| compound | symmetry | case | method | remark | result | lab value |
|---|---|---|---|---|---|---|
| Ru6ZnSi | P4/mmm | - | HISS | without LO-TO splitting | ω$_{max}$(Γ) 275 cm-1 | - |
| chalcopyrite copper aluminium diselenide | - | - | DFT-r2SCAN | - | mean atomic volume 21.6 Å3/atom | volume = 21.54 Å³/atom (diffraction) |
| orthorhombic TiGeSi$_{2}$O$_{8}$ | Immm | +1.6% biaxial (001) strain at constant perpendicular cell length | DFT-r2SCAN | - | average nearest-neighbour interatomic distance 1.834 Å; d$_{min}$(Ge–first shell) 1.890 Å; distance from germanium to the furthest atom in its first coordination sphere 1.953 Å | - |
| tetragonal PtPdCu$_{8}$ | P4/m | - | MACE-MPA-0 (machine-learned potential) | - | lowest ω$_{opt}$(Γ) (< 0 if imaginary) 94.91 cm-1 | - |
| Sr2CaCu | P4mm | - | DFT-r2SCAN | - | direction-averaged Drude plasma frequency 3.460 eV; in-plane Drude plasma frequency 3.244 eV; free-carrier plasma energy in the c direction 3.854 eV; product of resistivity and electron mean free path, averaged over directions 21.80 10⁻¹⁶ Ω m²; ab-plane ρ × λ 22.75 10⁻¹⁶ Ω m²; ρλ figure of merit for c-axis transport 20.13 10⁻¹⁶ Ω m² | - |
| monoclinic AgAuRb$_{2}$Te$_{2}$ | C2/m | - | DFT-PBEsol | - | E$_{f}$ -0.58 eV per atom | - |
| monoclinic lanthanum sesquisulfide | C2/m | - | DFT-r2SCAN | - | shear modulus (VRH average) 22.73 GPa; VRH Young's modulus 57.46 GPa; polycrystalline Poisson's ratio ν (Hill average) 0.264; polycrystalline longitudinal sound velocity 4.249 km s⁻¹; aggregate shear-wave velocity V$_{S}$ 2.406 km s⁻¹ | - |
| Ta4FeCo | I422 | +3% shear strain between [110] and [001] | DFT-r2SCAN | - | average nearest-neighbour interatomic distance 2.557 Å; d$_{min}$(Ta–first shell) 2.559 Å; distance from tantalum to the furthest atom in its first coordination sphere 3.248 Å | - |
| alpha-IrV | - | uniaxially strained by -1.5% along [100] | DFT-PBEsol | - | lowest ω$_{opt}$(Γ) (< 0 if imaginary) 121.9 cm-1 | - |
| monoclinic HgMnCl$_{2}$ | C2/m | +2.4% isotropic strain within the (010) plane | DFT-HSE06 | doubtful: it relaxed to a cell whose proportions differ from the given one's by over 8% | Γ-point frequency of the computational cell's topmost phonon branch 263.4 cm-1; maximum atom-resolved spin moment 4.624 Bohr magnetons; total energy per atom referenced to zero strain 1.806 meV per atom; average in-plane stress (tensile positive) 0.373 GPa | - |
| orthorhombic SnGaInLa | Pmmm | - | DFT-HSE06 | doubtful: it includes the strain energy of another functional's geometry | E$_{f}$ -0.58 eV per atom | - |
| tetragonal Al$_{2}$SiO | I-42d | - | DFT-HSE06 | - | average DOS within approximately ±0.2 eV of the Fermi level 0.028 states/eV per atom | - |